Computed values

Compound  Space group  Case  Theory  Remark  Result  expt.
PtAl2V2Te7  P-3m1  -  r2SCAN+rVV10  -  crystallographic density D$_{x}$ 6.16 g/cm3; energy relative to competing phases 84 meV atom⁻¹; cohesive energy 3.91 eV/atom  -
CoCuAl$_{3}$  P3m1  pair: Co Cu  a learned potential, in random cells that it relaxed and DFT didn't  -  E$_{ord}$ (MLIP energies, cells relaxed with the MLIP and not DFT) 14 meV atom⁻¹  -
InMoO3  R3c  temperature: 300  r2SCAN+U  -  Γ$_{4ph}$/Γ$_{total}$ of heat-carrying phonons at 300 K (r2SCAN+U, BTE) 3.5 %; mean free path at which the normalized cumulative κ$_{ph}$ reaches 0.5 at 300 K in r²SCAN+U BTE calculations 134.2 nm  -
PtGaSnIrS$_{2}$  P2$_{1}$  (100) facet  DFT (r2SCAN)  -  surface energy γ 0.7 J/m2  -
K$_{6}$NaGeO$_{3}$(PO$_{4}$)S  P2$_{1}$  -  hybrid DFT (HSE06)  -  net magnetization 0.0 μB/atom  -
CsTeO$_{3}$  I4mm  -  DFT (r2SCAN)  -  average volume per atom 19 Å³/atom  -
calcium-ferrite-type CaGa$_{2}$O$_{4}$  Pnma  (100) facet  DFT (r2SCAN)  -  surface energy γ 1.3 J/m2  -
YbMn$_{4}$Be$_{10}$As$_{10}$  C2/m  -  DFT (r2SCAN)  -  K$_{0}$ 83 GPa  -
Cu$_{4}$Se$_{3}$S  P6$_{3}$/mmc  -  r2SCAN+rVV10  -  crystallographic density D$_{x}$ 5.81 g/cm3; energy relative to competing phases 7 meV atom⁻¹; cohesive energy 3.68 eV/atom; Fermi-level density of states 0.32 per eV per atom  -
LiAl$_{5}$S$_{8}$  F$\bar{4}$3m  -  DFT (r2SCAN)  -  absorption length at 30.4 nm (TDDFT) 336.6 nm; absorption length at 58.4 nm (TDDFT) 20.0 nm; TD-DFT reflectivity R at λ = 30.4 nm 0.29 %; TD-DFT reflectivity R at λ = 58.4 nm 12.2 %  -
CdIn$_{2}$Sn  P4/mmm  -  G₀W₀@r2SCAN  -  G0W0 quasiparticle lifetime of electrons 2 eV above the Fermi level 12.6 fs; G₀W₀ IMFP for 2 eV electrons 15.8 nm; G₀W₀ IMFP for 5 eV electrons 3.4 nm; G0W0 quasiparticle lifetime of holes 2 eV below the Fermi level 8.7 fs; inelastic mean free path (IMFP) of 2 eV holes from G₀W₀ 10.7 nm  -
TiSi$_{2}$O$_{6}$  C2/c  -  hybrid DFT (HSE06)  -  calculated min. direct gap 5.35 eV; crystallographic density D$_{x}$ 3.17 g/cm3; energy relative to competing phases 39 meV atom⁻¹  -
Cu$_{2}$Pa$_{4}$O$_{11}$  C222$_{1}$  temperature: 300  Boltzmann equation in PET-MAD, on a structure that the potential relaxed and DFT didn't  -  κ$_{C}$/(κ$_{P}$ + κ$_{C}$) at 300 K (phonon BTE, ML potential) 37.00 %; MLIP-BTE ratio of four-phonon to total scattering for heat-conducting modes at T = 300 K 10.4 %; thermal-conductivity-weighted median phonon mean free path at 300 K from the BTE with a machine-learning interatomic potential 10.6 nm; a-axis lattice thermal conductivity at 300 K (BTE, machine-learned potential) 1.04 W m⁻¹ K⁻¹; MLIP-based phonon thermal conductivity in the b direction at 300 K from Boltzmann transport theory 1.31 W m⁻¹ K⁻¹; MLIP-based BTE lattice thermal conductivity along c at 300 K 1.25 W m⁻¹ K⁻¹  -
AlNb$_{3}$O$_{6}$  P6$_{3}$22  -  hybrid DFT (HSE06)  -  E$_{f}$ -2.6 eV/atom  -
Co$_{2}$Mn$_{7}$N$_{9}$  C2/m  -  DFT (r2SCAN)  -  net magnetization 0.0 μB/atom  -
Hf$_{2}$TiO$_{6}$  Pca2$_{1}$  -  r2SCANh  -  E$_{f}$ -3.7 eV/atom  -
GaNbO$_{4}$  C2/m  -  DFT (r2SCAN)  -  G 67 GPa; elastic modulus 180 GPa  -
Ta$_{4}$V$_{5}$CrGe$_{2}$  Amm2  -  DFT (r2SCAN)  -  crystallographic density D$_{x}$ 11.02 g/cm3; cohesive energy 5.81 eV/atom; Fermi-level density of states 0.94 per eV per atom  -
Cs$_{2}$HgCdBr$_{6}$  Fm$\bar{3}$m  (110) facet  DFT (r2SCAN)  -  surface energy γ 0.1 J/m2  -
Sc3TiN4  Pm-3m  -  DFT (r2SCAN)  -  crystallographic density D$_{x}$ 4.58 g/cm3; energy relative to competing phases 23 meV atom⁻¹; cohesive energy 6.59 eV/atom; Fermi-level density of states 0.16 per eV per atom  -
MgGaSiAs3  Cc  -  r2SCAN+rVV10  -  G 35 GPa; elastic modulus 89 GPa  -
ScSbTe  P4/nmm  -  r2SCAN+rVV10  -  principal EFG component V$_{zz}$ at Sb -34.88 10²¹ V/m²; asymmetry parameter of the electric field gradient at the antimony site 0.00; highest nuclear quadrupole resonance frequency of ¹²¹Sb 137.4 MHz  -
CoNiBe$_{2}$  P4/mmm  -  DFT (r2SCAN)  -  Drude plasma frequency calculated with r2SCAN 5.53 eV; ρ(300 K) for 8 nm × 8 nm wire from r2SCAN 16.5 μΩ·cm; electrical resistivity due to phonon scattering at 77 K, calculated with Ziman's formula and the r2SCAN functional 0.53 μΩ·cm; Drude relaxation time at 300 K (r2SCAN) 24.6 fs; r2SCAN relative temperature coefficient of the electron-phonon resistivity, d(ln ρ)/dT, at 300 K 0.427 % per K; resistivity ratio of the least conductive to the most conductive direction at the r2SCAN level 1.20  -
LaNi$_{2}$P$_{2}$  I4/mmm  (103) facet, without spin polarization  DFT (r2SCAN)  -  surface energy γ 0.9 J/m2  -
Cu5ZnPt2O8  Immm  temperature: 300  Boltzmann equation in the hybrid HSE06  without scattering by spins  average κ$_{L}$ at 300 K (HSE06, BTE) 23.10 W m⁻¹ K⁻¹; κ$_{L}$ along the lowest-κ direction at 300 K (HSE06, BTE) 16.29 W m⁻¹ K⁻¹; κ$_{L}$,max/κ$_{L}$,min at 300 K (HSE06, BTE) 1.69  -
NaCl  P63/mmc  -  DFT (r2SCAN)  -  average volume per atom 22 Å³/atom  NaCl (Fm-3m): volume 22.42 Å³/atom (295 K, diffraction)
AuBSe$_{2}$  Pna2$_{1}$  (210) facet  DFT (r2SCAN)  may be polar  surface energy γ 0.2 J/m2  -
HfTaCP  R3m  -  DFT (r2SCAN)  -  crystallographic density D$_{x}$ 11.78 g/cm3; cohesive energy 7.36 eV/atom; Fermi-level density of states 0.056 per eV per atom  -
ZrTeSe$_{2}$  P2$_{1}$/c  -  r2SCAN+rVV10  -  crystallographic density D$_{x}$ 5.89 g/cm3; energy relative to competing phases 48 meV atom⁻¹; cohesive energy 4.60 eV/atom  -
Hf$_{2}$N$_{2}$Te  Immm  (001) facet  DFT (r2SCAN)  may be polar  surface energy γ 1.4 J/m2  -
Ti$_{3}$W$_{4}$C$_{7}$  R$\bar{3}$m  -  DFT (r2SCAN)  -  K$_{0}$ 342 GPa  -
Si$_{3}$P$_{4}$  C2/m  -  DFT (r2SCAN)  -  net magnetization 0.0 μB/atom  -